According to r2SCAN+rVV10, the (01-1) surface of Au2SnF8 [P-1] has a VBM depth below vacuum of 9.18 eV. According to DD-r2SCANH with spin-orbit coupling, Y<sub>2</sub>TeSe<sub>2</sub> [No. 62] has a difference between the lowest direct and fundamental band gaps (E<sub>dir</sub> − E<sub>g</sub>) in DD-r2SCANH of 0.00 eV. According to DFT (r2SCAN), the (001) facet of Ruddlesden-Popper distrontium titanate [No. 139] has a surface energy γ of 0.76 J m-2. According to DFT (r2SCAN), Hf2IrAl8 [P4/mmm] has a square root of the Fermi-surface average of v_F² of 6.70 10⁵ m/s, an ω<sub>p</sub>,a of 5.56 eV, a plasma frequency along the b axis of 5.56 eV and a c-axis plasma frequency of 3.17 eV. According to r2SCAN+rVV10, β-cadmium(II) hydroxide has a bulk modulus B of 56 GPa. In experiments on it, the bulk modulus is 37.6 GPa (powder, 300 K, X-ray diffraction in a diamond anvil cell). At the DFT (r2SCAN) level, the (110) facet of CuZr<sub>4</sub>Ge [No. 97] shows a surface energy γ of 1.95 J m-2. According to DFT (r2SCAN), L12 MnNi3 [Pm-3m] has a bulk modulus B of 190 GPa. According to DFT (r2SCAN), PbPd<sub>2</sub>Sc [No. 225] has a calculated bandgap energy of 0.00 eV. According to r2SCANh, W<sub>8</sub>Ti<sub>8</sub>Tl<sub>7</sub>LiO<sub>40</sub>F<sub>8</sub> [No. 8] has an average volume per atom of 15.0 Å³ per atom. According to DFT (r2SCAN), the (111) facet of eta-phase (Ni<sub>2</sub>Nb<sub>3</sub>Si) (non-spin-polarized) has a surface energy γ of 2.64 J m-2. At the hybrid DFT (HSE06) level, CaMgTi2O6 [R3] shows a calculated bandgap energy of 5.26 eV. At the a fit to the RPA's screening (on r2SCAN's bands) level, stannite AZTS shows a reciprocal screening length of 1.24 Å⁻¹.